How well do first-principles methods describe urea (CH4ON2) (P-421m)?

Formation energy: measured: -333.4 kJ/mol, or -0.4319 eV/atom (formation enthalpy, 298.15 K, oxygen-bomb combustion calorimetry) | calculated: PBE -0.524 eV/atom; r2SCAN+rVV10 -0.572 eV/atom; the RPA on formation and cohesion (on r2SCAN's orbitals) -0.46 eV/atom; r2SCAN -0.547 eV/atom
Lattice constant c: measured: 4.686 Å (293 K, diffraction); 4.695 Å (123 K, diffraction) | calculated: HSE06+D3 4.664 Å
Volume: measured: 9.23 Å³/atom (81 K, diffraction); 9.11 Å³/atom (293 K, diffraction); 9.07 Å³/atom (12 K, diffraction) | calculated: CHGNet 0.3.0+D3(BJ) (machine-learned potential) 8.852 Å³/atom; LDA 7.96 Å³/atom; HSE06+D3 8.871 Å³/atom; r2SCAN 9.08 Å³/atom; MACE-MPA-0+D3(BJ) (machine-learned potential) 9.381 Å³/atom; SevenNet-0+D3(BJ) (machine-learned potential) 8.84 Å³/atom; rVV10 8.862 Å³/atom; r2SCAN+rVV10 8.69 Å³/atom; r2SCAN+D3(BJ) 8.747 Å³/atom; PBE 9.91 Å³/atom
Lattice constant a: measured: 5.578 Å (293 K, diffraction); 5.584 Å (123 K, diffraction) | calculated: HSE06+D3 5.514 Å
C11: measured: 11.7 GPa (293 K, adiabatic constants) | calculated: r2SCAN+rVV10 19.4 GPa